Simulation summary

cubic K₂GeF₆; DFT-HSE06; theoretical smallest direct gap 8.769 eV
SnTe₃ (space group #63); r²SCAN+rVV10; bulk modulus 39 GPa
CsCl-type UAs; DFT-r2SCAN; density of states within about 0.2 eV of the Fermi level 0.627 states/eV per atom; mean Fermi velocity 1.647 10⁵ m/s; spin polarisation near the Fermi level 90.29 %; shear modulus (Hill average) 37.96 GPa; Young's modulus (Hill average) 101.3 GPa; elastic constant C11 189.6 GPa
Pb₃HgSnS₅ (space group #160); r²SCANh; theoretical smallest direct gap 0.875 eV
GaVSe₄ (space group #18); DFT-HSE06; net moment 0.2 μB/atom
Co₃Ni₃GeSi₅ (space group #25), -1.5% biaxial strain in the (001) plane; DFT-r2SCAN; theoretical band gap 0.0 eV
Sc4GaC2Sb (space group P-6m2); DFT-r2SCAN; density of states within about 0.2 eV of the Fermi level 0.246 states/eV per atom; shear modulus (Hill average) 66.87 GPa; Young's modulus (Hill average) 164.3 GPa; elastic constant C11 198.8 GPa; elastic constant C12 66.35 GPa; elastic constant C13 43.03 GPa
Fe₂CoPt₈ (space group #12); DFT-r2SCAN (remark: doubtful: it includes the strain energy of another functional's geometry); energy of formation -0.2 eV/atom
H₈P₂ClF (space group #216); DFT-HSE06; theoretical band gap 6.2 eV
MgCd₃Zn₂S₆ (space group #156), -3% biaxial strain in the (11-20) plane, other dimensions held; DFT-HSE06; mean electron mass 0.22 m_e
CSe2 (space group P42/mnm), at 0.5 GPa; r²SCAN+D3(BJ) (remark: doubtful); hole mass (harmonic mean over directions) 0.835 m_e
C₆H₁₅Cl₃CuN₂O (space group #33); HLE17; largest spin moment on one atom 0.503 μB
Bi₂OSe₂ (space group #129), at 2 GPa; HSE12s; theoretical band gap 1.1 eV
TiSHCl (space group #160); r²SCAN+D3(BJ); hole mass (harmonic mean over directions) 1.091 m_e
Fe₂Co₂Ni₅Au₃ (space group #8); PBEsol+DMFT; largest lasting moment of a d shell in the paramagnet 2.567 μB; largest instantaneous moment of a d shell 2.775 μB
Cs2HfBr5I (space group I4mm), +2% biaxial strain in the (110) plane; HLE17; theoretical smallest direct gap 2.948 eV
C18H10Cl2O2Se2 (space group P-1); HSE06+D3; mean electron mass 4.97 m_e
ordered AgI₂Br₀.₅Cl₀.₅ (space group #6); DFT-r2SCAN; hole mass (harmonic mean over directions) 1.349 m_e
RuCu3Al3 (space group R3m), +2% uniaxial strain along [11-20], other dimensions held; PET-MAD-S 1.6 (machine-learned potential); energy relative to the unstrained cell 2.887 meV/atom; uniaxial stress, positive in tension 3.394 GPa
MgZn₅S₆ (space group #21), -3% uniaxial strain along [001]; DFT-HSE06; theoretical band gap 3.5 eV
Ni₂CuAl₃ (space group #156); DFT-r2SCAN; elastic constant C33 304.3 GPa; elastic constant C44 62.14 GPa; Poisson's ratio (Hill average) 0.311; longitudinal speed of sound in a polycrystal 6.197 km/s; transverse speed of sound in a polycrystal 3.244 km/s; elastic Debye temperature 462.2 K
Nb₂Ir₅Al (space group #47); PET-OMat-S (machine-learned potential); lowest optical phonon at the zone centre (negative if imaginary) 33.52 cm⁻¹
C₆Al₂Cl₁₀N₂S₄ (space group #2), at 4.5 GPa; rVV10; volume 18 Å³/atom; vs experimental value: C6Al2Cl10N2S4 (P-1) at ambient pressure: volume = 22.63 Å³/atom (293 K, diffraction)
C₄H₆O₂Se₂ (space group #2); PET-OMAD-S+D3(BJ) (machine-learned potential); lowest optical phonon at the zone centre (negative if imaginary) 50.41 cm⁻¹
Rb₃TeO₃F₃ (space group #146); DFT-r2SCAN (remark: doubtful: two programs disagree under PBEsol); lattice constant c 15.55 Å
Cu₅AgP (space group #123); SOGGA; volume 13 Å³/atom
Ge6S2SeTe3 (space group Pmmm); PET-OMAD-S (machine-learned potential); lowest optical phonon at the zone centre (negative if imaginary) -147.2 cm⁻¹
Sn2TiSe5S (space group Cm); HSEsol; theoretical smallest direct gap 1.092 eV
rock-salt SnTe (space group Fm-3m), +1% uniaxial strain along [111]; DFT-r2SCAN; median energy of the optical transitions 1.444 eV; energy relative to the unstrained cell 0.490 meV/atom; uniaxial stress, positive in tension 0.467 GPa
Y₃P₂Bi (space group #164), on the lattice of Y3As2Bi; DFT-r2SCAN; mean distance to the nearest neighbour 2.943 Å; mean distance from the P site to its 6 nearest neighbours 2.912 Å
Fe2PdB2 (space group P4/mbm); PBEsol+SOC; density of states within about 0.2 eV of the Fermi level 0.726 states/eV per atom; largest spin moment on one atom 1.796 μB; largest orbital moment on one atom, in size 0.032 μB
OsPd8 (space group I4/mmm); DFT-PBEsol (remark: doubtful: two programs disagree under PBEsol); net moment 0.2 μB/atom